Task: estimate the r²SCAN result for MnPd14Au in P4/mmm.
Answer: modulus of rigidity (G) 54.4 GPa, Young's modulus (Y) 148 GPa, Poisson's ratio 0.36, density 12 g/cm^3, bulk modulus (K) 177 GPa and universal anisotropy index A^U 1.2

Q: What does r²SCAN give for Nb$_{4}$MoSb$_{4}$ in I4/m?
A: The modulus of rigidity (G) is 58.3 GPa, the Young's modulus (Y) is 145 GPa, the Poisson's ratio is 0.24, the density is 8.29 g/cm^3, the bulk modulus (K) is 90.5 GPa and the universal anisotropy index A^U is 0.74.

Task: estimate the r²SCAN result for YRh$_{4}$Ga$_{2}$Al in R$\bar{3}$m.
Answer: modulus of rigidity (G) 60.0 GPa, Young's modulus (Y) 159 GPa, Poisson's ratio 0.33, density 9.21 g/cm^3, bulk modulus (K) 147 GPa and universal anisotropy index A^U 0.60

Q: What does r²SCAN give for Ti5In4Al in P4/mmm?
A: The modulus of rigidity (G) is 61.4 GPa, the Young's modulus (Y) is 153 GPa, the Poisson's ratio is 0.25, the density is 6.50 g/cm^3, the bulk modulus (K) is 100 GPa and the universal anisotropy index A^U is 0.47.

Task: estimate the r²SCAN result for TbAuAl in Pnma.
Answer: modulus of rigidity (G) 49.0 GPa, Young's modulus (Y) 127 GPa, Poisson's ratio 0.29, density 10.2 g/cm^3, bulk modulus (K) 102 GPa and universal anisotropy index A^U 0.27

Q: What does r²SCAN give for Y$_{2}$Pd$_{4}$InSn in P$\bar{3}$m1?
A: The modulus of rigidity (G) is 38.9 GPa, the Young's modulus (Y) is 105 GPa, the Poisson's ratio is 0.34, the density is 8.62 g/cm^3, the bulk modulus (K) is 111 GPa and the universal anisotropy index A^U is 0.06.

Task: estimate the r²SCAN result for Sm$_{2}$SnS$_{5}$ in Pbam.
Answer: modulus of rigidity (G) 44.6 GPa, Young's modulus (Y) 113 GPa, Poisson's ratio 0.27, density 5.57 g/cm^3, bulk modulus (K) 80.6 GPa and universal anisotropy index A^U 0.20

Task: estimate the r²SCAN result for ScO in P63/mmc.
Answer: modulus of rigidity (G) 131 GPa, Young's modulus (Y) 321 GPa, Poisson's ratio 0.22, density 4.58 g/cm^3, bulk modulus (K) 191 GPa and universal anisotropy index A^U 0.11

Q: What does r²SCAN give for LiP5 in Pna21?
A: The modulus of rigidity (G) is 26.5 GPa, the Young's modulus (Y) is 65.1 GPa, the Poisson's ratio is 0.23, the density is 2.32 g/cm^3, the bulk modulus (K) is 37.3 GPa and the universal anisotropy index A^U is 1.6.

Q: What does r²SCAN give for MgCu$_{5}$Ga$_{2}$ in P4/mmm?
A: The modulus of rigidity (G) is 42.6 GPa, the Young's modulus (Y) is 114 GPa, the Poisson's ratio is 0.34, the density is 7.70 g/cm^3, the bulk modulus (K) is 119 GPa and the universal anisotropy index A^U is 6.4.

Task: estimate the r²SCAN result for Cu2Si in C2/c.
Answer: modulus of rigidity (G) 50.8 GPa, Young's modulus (Y) 136 GPa, Poisson's ratio 0.34, density 7.16 g/cm^3, bulk modulus (K) 131 GPa and universal anisotropy index A^U 1.1

Q: What does r²SCAN+rVV10 give for C$_{6}$H$_{2}$O$_{2}$N$_{2}$Cl$_{2}$ in P$\bar{1}$?
A: The modulus of rigidity (G) is 6.9 GPa, the Young's modulus (Y) is 17.7 GPa, the Poisson's ratio is 0.28, the density is 1.89 g/cm^3, the bulk modulus (K) is 12.6 GPa and the universal anisotropy index A^U is 3.9.

Task: estimate the r²SCAN result for Au2InSb in P-6m2.
Answer: modulus of rigidity (G) 23.8 GPa, Young's modulus (Y) 65.5 GPa, Poisson's ratio 0.38, density 11.4 g/cm^3, bulk modulus (K) 89.6 GPa and universal anisotropy index A^U 1.0

Q: What does r²SCAN give for Y$_{2}$Ir$_{2}$Al in Immm?
A: The modulus of rigidity (G) is 44.2 GPa, the Young's modulus (Y) is 119 GPa, the Poisson's ratio is 0.35, the density is 9.70 g/cm^3, the bulk modulus (K) is 130 GPa and the universal anisotropy index A^U is 1.2.

Task: estimate the r²SCAN result for La$_{2}$Ag$_{3}$InGa$_{4}$ in P$\bar{4}$m2.
Answer: modulus of rigidity (G) 36.3 GPa, Young's modulus (Y) 94.4 GPa, Poisson's ratio 0.30, density 7.64 g/cm^3, bulk modulus (K) 79.3 GPa and universal anisotropy index A^U 0.41

Task: estimate the r²SCAN result for La$_{4}$Pt$_{2}$Ag$_{5}$ in P2/m.
Answer: modulus of rigidity (G) 17.7 GPa, Young's modulus (Y) 48.7 GPa, Poisson's ratio 0.37, density 8.93 g/cm^3, bulk modulus (K) 64.0 GPa and universal anisotropy index A^U 0.83

Q: What does r²SCAN give for Al$_{2}$CTe in I$\bar{4}$2d?
A: The modulus of rigidity (G) is 59.5 GPa, the Young's modulus (Y) is 148 GPa, the Poisson's ratio is 0.24, the density is 4.31 g/cm^3, the bulk modulus (K) is 96.0 GPa and the universal anisotropy index A^U is 0.82.

Task: estimate the r²SCAN result for TmMoO$_{4}$Br in P$\bar{1}$.
Answer: modulus of rigidity (G) 28.2 GPa, Young's modulus (Y) 73.4 GPa, Poisson's ratio 0.30, density 5.63 g/cm^3, bulk modulus (K) 60.2 GPa and universal anisotropy index A^U 1.2

Q: What does r²SCAN+rVV10 give for C$_{10}$H$_{12}$Nd$_{2}$O$_{14}$ in P$\bar{1}$?
A: The modulus of rigidity (G) is 14.8 GPa, the Young's modulus (Y) is 38.8 GPa, the Poisson's ratio is 0.31, the density is 2.90 g/cm^3, the bulk modulus (K) is 30.4 GPa and the universal anisotropy index A^U is 1.9.

Task: estimate the r²SCAN result for Y$_{2}$NiGa$_{8}$ in P4/mmm.
Answer: modulus of rigidity (G) 46.6 GPa, Young's modulus (Y) 118 GPa, Poisson's ratio 0.26, density 6.72 g/cm^3, bulk modulus (K) 83.5 GPa and universal anisotropy index A^U 0.14

Task: estimate the r²SCAN+rVV10 result for Ba6Ge2ON in Fm-3m.
Answer: modulus of rigidity (G) 24.3 GPa, Young's modulus (Y) 61.2 GPa, Poisson's ratio 0.26, density 5.32 g/cm^3, bulk modulus (K) 42.1 GPa and universal anisotropy index A^U 0.13

Q: What does r²SCAN give for Nb$_{5}$Si$_{4}$ in P4$_{1}$2$_{1}$2?
A: The modulus of rigidity (G) is 98.9 GPa, the Young's modulus (Y) is 254 GPa, the Poisson's ratio is 0.28, the density is 6.74 g/cm^3, the bulk modulus (K) is 195 GPa and the universal anisotropy index A^U is 0.10.

Task: estimate the r²SCAN+rVV10 result for Ge4TeSe3 in R3m.
Answer: modulus of rigidity (G) 23.5 GPa, Young's modulus (Y) 58.2 GPa, Poisson's ratio 0.24, density 5.56 g/cm^3, bulk modulus (K) 31.0 GPa and universal anisotropy index A^U 4.2
Experiment gives Ge4TeSe3 (alloy, P63mc) a bulk modulus of 20 GPa (synchrotron powder XRD in a diamond anvil cell).

Q: What does r²SCAN give for Pt$_{8}$In$_{2}$Sb in P4/mmm?
A: The modulus of rigidity (G) is 65.5 GPa, the Young's modulus (Y) is 177 GPa, the Poisson's ratio is 0.35, the density is 17 g/cm^3, the bulk modulus (K) is 203 GPa and the universal anisotropy index A^U is 0.52.